Relaxed structures from a DFT study of interstitial Cu in GeTe (R3m)

They can include metastable forms and reference structures, such as a clean host or a free molecule. Learned potentials proposed many of the starting structures, and made any amorphous part.

A periodic cell (CuGe25Te25, charge +1), relaxed in r2SCAN+rVV10:
51
Lattice="0 0 -10.8076 10.4285 6.0209 -3.6025 0 -12.0418 -3.6025" pbc="T T T"
Ge 8.323 -4.801 -14.452
Ge 10.413 -1.21 -14.451
Ge 8.334 2.304 -14.418
Te 2.084 -6.008 -12.952
Te 6.251 -6.005 -12.965
Te 4.173 -2.398 -12.956
Te 0.023 -9.603 -12.915
Te 8.361 -2.393 -12.939
Te 6.257 1.207 -12.922
Te 8.391 4.838 -12.894
Ge 4.125 -7.208 -10.905
Ge 2.068 -3.621 -10.854
Ge 6.186 -3.63 -10.909
Ge 8.315 -0.05 -10.866
Ge 6.203 3.575 -10.871
Ge 0.073 0.038 -10.815
Ge 4.164 -0.023 -10.847
Te 4.185 -4.814 -9.351
Te 8.351 -4.747 -9.399
Te 4.187 2.412 -9.351
Te 8.358 2.389 -9.358
Te 2.107 -8.422 -9.349
Te 0.042 -4.812 -9.312
Te 2.126 -1.207 -9.313
Te 6.274 -1.218 -9.346
Ge 8.316 4.8 -7.421
Ge 0.039 -9.656 -7.299
Ge 8.331 -2.434 -7.252
Ge 6.257 1.143 -7.301
Ge 10.382 1.146 -7.308
Ge 2.086 1.2 -7.262
Ge 2.055 -6.045 -7.248
Ge 6.168 -5.985 -7.207
Ge 0.005 -2.441 -7.247
Ge 4.163 -2.431 -7.25
Te 6.23 3.593 -5.814
Te 0.016 -7.236 -5.747
Te 4.173 -7.233 -5.719
Te 2.112 -3.609 -5.737
Te 6.289 -3.584 -5.705
Te 0.032 0.013 -5.741
Te 4.194 0.005 -5.749
Te 8.361 -0.001 -5.75
Cu 8.363 4.824 -4.758
Ge 4.116 -4.826 -3.668
Ge 2.087 -1.163 -3.699
Ge 4.157 2.393 -3.653
Ge 2.065 -8.436 -3.643
Ge 6.223 -1.225 -3.644
Te 0.064 -2.44 -2.198
Te 2.118 1.218 -2.13

A periodic cell (CuGe25Te25, charge -1), relaxed in r2SCAN+rVV10 with forces of up to 0.14 eV/Å left:
51
Lattice="0 0 -10.8076 10.4285 6.0209 -3.6025 0 -12.0418 -3.6025" pbc="T T T"
Te 10.417 -3.626 -16.478
Ge 8.329 -4.821 -14.482
Te 2.123 -6.021 -12.908
Te 6.239 -6.033 -12.87
Te 4.172 -2.453 -12.867
Te 8.376 -2.406 -12.876
Te 6.278 1.181 -12.922
Te 8.353 4.81 -12.893
Te 10.279 1.22 -12.824
Ge 2.138 -3.676 -10.951
Ge 6.414 -3.548 -10.984
Ge 0.068 -7.205 -10.927
Ge 4.162 -7.189 -10.947
Ge 8.358 -0.027 -10.908
Ge 8.29 -7.242 -10.827
Ge 4.152 -0.073 -10.832
Ge 6.242 3.58 -10.82
Ge 10.401 3.557 -10.821
Cu 2.107 -6.025 -9.43
Te 6.246 -8.419 -9.311
Te 4.321 -4.753 -9.298
Te 2.108 -1.253 -9.311
Te 4.181 2.389 -9.296
Te 8.359 2.389 -9.29
Te 2.045 -8.594 -9.225
Te 8.34 -4.823 -9.245
Te 10.384 -1.252 -9.212
Te 6.264 -1.238 -9.246
Ge 0.003 -9.637 -7.304
Ge 6.28 -5.989 -7.289
Ge 8.285 -2.464 -7.319
Ge 4.23 -2.439 -7.293
Ge 2.037 1.109 -7.328
Ge 6.232 1.144 -7.222
Ge 2.069 -6.051 -6.98
Te 0.008 -0.002 -5.716
Te 4.186 -0.023 -5.688
Te 8.342 -0.031 -5.669
Te 4.2 -7.24 -5.631
Te 2.105 -3.611 -5.626
Te 6.246 -3.639 -5.628
Ge 2.079 -8.45 -3.66
Ge 0.002 -4.844 -3.661
Ge 4.21 -4.819 -3.75
Ge 6.264 -1.246 -3.681
Ge 8.258 2.381 -3.727
Ge 2.074 -1.238 -3.611
Ge 4.127 2.375 -3.618
Ge 10.388 5.993 -3.615
Te 0.007 -2.423 -2.088
Te 2.095 1.198 -2.087
